Simulation summary

CHGNet 0.3.0 (machine-learned potential) run on VBaAs2O8 (No. 12), -0.5% biaxial strain parallel to (001) finished: volume per atom = 15 Å³ per atom [experiment: unstrained VBaAs2O8 (P21/c): volume = 13.99 Å³/atom (diffraction)]
PET-OMat-S (machine-learned potential) run on Cd7MgS4Se4 (No. 156) finished: arithmetic mean of the Voigt and Reuss shear moduli = 16.45 GPa, VRH-averaged elastic modulus E = 44.34 GPa, elastic stiffness c11 = 71.23 GPa, elastic stiffness c12 = 40.23 GPa, elastic stiffness c13 = 33.61 GPa, elastic stiffness c33 = 79.65 GPa
rMS-RPBEl run on MnRu (No. 123) finished: calculated band-gap energy = 0.0 eV
r²SCAN+D3(BJ) run on NbSn2Se5S (No. 8) finished: volumetric mass density = 5.562 g/cm^3, mean nearest-neighbour (NN) spacing = 2.608 Å, lattice parameter a = 13.87 Å, cell length b = 3.695 Å, unit cell dimension c = 9.076 Å, cell angle beta (conventional cell) = 103.6 deg
HSE06 run on NaCoRhF6 (P312) finished: largest atomic spin magnetic moment = 2.636 Bohr magnetons, median photon energy of the optical transitions = 11.60 eV
PBEsol run on CoPt4Mo3 (No. 35) finished: volume per atom = 15 Å³ per atom
PBEsol run on GaCo3 (No. 221), +2% (001) biaxial strain, out-of-plane dimension fixed finished: mean nearest-neighbour (NN) spacing = 2.524 Å, min. Ga–1NN distance = 2.524 Å, maximum distance from Ga to its first-shell neighbors = 2.549 Å
r²SCAN+D3(BJ) run on C16H20Te2 (No. 2) finished: E_form = -0.1 eV atom⁻¹
PET-OMat-S (machine-learned potential) run on GaSc5Te4 (No. 87) finished: bulk modulus B = 59 GPa
PBEsol run on Ni2Co2Fe (No. 160) finished: electronic density of states near the Fermi level (within about 0.2 eV) = 1.171 states/eV per atom, spin polarisation of the electronic states near the Fermi level = -62.41 %, largest atomic spin magnetic moment = 2.314 Bohr magnetons
PBEsol run on auricupride (AuCu3) finished: Poisson's ratio from the Hill-averaged bulk and shear moduli = 0.353, aggregate compressional wave velocity VP = 4.411 km/s, S-wave velocity of the polycrystalline material = 2.101 km/s, ΘD (elastic) = 299.4 K [experiment: Debye temperature = 285 K (ordered L1_2, calorimetric)]
MACE-MPA-0 (machine-learned potential) run on BeHg3STe3 (No. 160) finished: bulk modulus B = 40 GPa
HSE06+D3 run on WSeS (tungsten sulfoselenide) (No. 12) finished: calculated band-gap energy = 1.5 eV [experiment: WSeS (P3m1): optical gap = 1.9 eV (film, 1 layer, 0 K, photoluminescence)]
HSE06 run on RbKCs2Te6 (No. 8) finished: E_form = -0.8 eV atom⁻¹
r²SCAN run on Al2Mn (No. 123) finished: aggregate compressional wave velocity VP = 7.071 km/s, S-wave velocity of the polycrystalline material = 4.389 km/s, ΘD (elastic) = 568.5 K
r²SCAN run on Pt2Ta (No. 227) finished: volume per atom = 16 Å³ per atom [experiment: Pt2Ta (Cmcm): volume = 15.90 Å³/atom (diffraction)]
mBEEF run on GaIn4Sb4As (No. 119) finished: calculated band-gap energy = 0.0 eV
r²SCAN run on AlIn4P4Sb (No. 44), -1.5% biaxial strain parallel to (001) finished: calculated Eg (direct) = 0.680 eV
HSE06 run on Al4Ag2PtIr (No. 99), uniaxially strained by +3% along [100] finished: electronic density of states near the Fermi level (within about 0.2 eV) = 0.236 states/eV per atom, energy difference ΔE with respect to the unstrained lattice = 5.549 meV per atom, σ_uniaxial (tensile > 0) = 3.138 GPa
MACE-MPA-0 (machine-learned potential) run on La6Al2NO (Fm-3m), -3% biaxial strain in the (110) plane finished: energy difference ΔE with respect to the unstrained lattice = 18.17 meV per atom, mean in-plane normal stress in the tension-positive convention = -3.900 GPa
rVV10 run on C5H9NO6S (No. 2), uniaxial [001] strain of +3%, laterally clamped finished: energy difference ΔE with respect to the unstrained lattice = 1.061 meV per atom, σ_uniaxial (tensile > 0) = 1.156 GPa
LDA run on HfTe2 (P63mc), +1.6% biaxial strain in the (0001) plane, other dimensions held finished: electronic density of states near the Fermi level (within about 0.2 eV) = 0.254 states/eV per atom
LDA run on CdK2Cl4 (No. 12) finished: calculated Eg (direct) = 3.654 eV
SevenNet-0 (machine-learned potential) run on PdAu3 (No. 139), fixed Au3Cu cell finished: arithmetic mean of the Voigt and Reuss shear moduli = 30.49 GPa, VRH-averaged elastic modulus E = 86.76 GPa, elastic stiffness c11 = 212.2 GPa, elastic stiffness c12 = 178.2 GPa, elastic stiffness c13 = 173.9 GPa, elastic stiffness c33 = 208.7 GPa
LDA run on GaZnAgS3 (No. 8), -2% biaxial strain parallel to (001) finished: calculated Eg (direct) = 0.690 eV
PET-OMat-S (machine-learned potential) run on Cu2VZrSi4 (No. 99) finished: bulk modulus B = 137 GPa
PBEsol run on Ag2CoLa4 (No. 12) (remark: without LO-TO splitting) finished: highest Γ-point phonon frequency = 138 cm-1
r²SCAN+rVV10 run on BiAs2InSe2Te4 (No. 6), +3% biaxial strain parallel to (001) finished: calculated band-gap energy = 0.3 eV
PBEsol run on InAgO (Cmme), at 2.5 GPa finished: volume per atom = 17 Å³ per atom
r²SCAN run on Ga2Cr5Ti (No. 115) (remark: doubtful) finished: mean nearest-neighbour (NN) spacing = 2.326 Å
r²SCAN run on PbBaPCl (No. 160) finished: volume per atom = 33 Å³ per atom
PET-OMAD-S (machine-learned potential) run on Sn2In6Ba (No. 123) (remark: doubtful: it relaxed to a cell whose proportions differ from the given one's by over 8%; without LO-TO splitting) finished: highest Γ-point phonon frequency = 142 cm-1